formula  symmetry  system  functional  remark  highest optical phonon frequency at Γ [cm-1]  experimental value
rhombohedral In2SeS  #160  +1.5% uniaxial strain along [0001], other dimensions held  PET-OMat-S+D3(BJ) (machine-learned potential)  without LO-TO splitting  262  -
tetragonal VTiCN  #123  -  r2SCAN  without LO-TO splitting  643  -
vacancy-ordered double perovskite cesium hexachlorotellurate  -  -  r2SCAN  without LO-TO splitting  280  highest zone-centre phonon 289 cm⁻¹ (single crystal, Raman)
tetragonal ZrSi5N8  #82  on the lattice of GeSi5N8  LDA  without LO-TO splitting  1058  -